Computed values

DFT (PBE) run on delafossite CuInO2 [R-3m] finished: V/N = 14 A^3/atom; vs measured: volume 13.60 Å³/atom (diffraction)